Ge7C3 (Imm2) by PBEsol -> V/N 16 Å^3/atom
simple cubic As by r²SCAN -> V/N 20 Å^3/atom [experimental value: As (R-3m): volume = 21.33 Å³/atom (78 K, diffraction)]
hexagonal BN, -1% strain applied along the [1-100] axis by LDA -> V/N 9 Å^3/atom [experimental value: unstrained BN (P63/mmc): volume = 9.04 Å³/atom (diffraction)]
rock-salt SnSb (Fm-3m), +1% uniaxial strain along [111] by MACE-MPA-0 (machine-learned potential) -> V/N 29 Å^3/atom [experimental value: unstrained SnSb (Fm-3m): volume = 28.79 Å³/atom (diffraction)]
trigonal Mn2Cu5O6 (P-31m) by PBE+U -> V/N 11 Å^3/atom
tetragonal CuSbF2I2 (P4mm) by PBE+D3(BJ) -> V/N 22 Å^3/atom
CoCu (Pm-3m) by PET-OMat-S (machine-learned potential) -> V/N 11 Å^3/atom
orthorhombic CdHgSeTe (Pmm2), -3% (001) biaxial strain by PBE -> V/N 32 Å^3/atom
orthorhombic HfW2TiO8 (Pmmm), -0.8% (010) biaxial strain by r²SCAN -> V/N 11 Å^3/atom
rhombohedral AgCu2Co2 (R3m) by PET-OMat-S (machine-learned potential) -> V/N 13 Å^3/atom
orthorhombic AlBN2 (Amm2) by rev-vdW-DF2 -> V/N 11 Å^3/atom
orthorhombic Ti3MoSi4 (Pmmm), -1.5% (010) biaxial strain by PBEsol -> V/N 14 Å^3/atom
In5BN6 (R3) by r²SCAN -> V/N 13 Å^3/atom
HfZr3O8 (Pmm2), +0.8% biaxial strain in the (100) plane by PET-MAD-S 1.6+D3(BJ) (machine-learned potential) -> V/N 11 Å^3/atom
tetragonal YNbO4 (P-4m2), under 3 GPa pressure by PBEsol -> V/N 11 Å^3/atom [experimental value: YNbO4 (C2/c) at ambient pressure: volume = 12.36 Å³/atom (diffraction)]
NiAgCu2 (P21/m) by PET-MAD-S 1.6 (machine-learned potential) -> V/N 13 Å^3/atom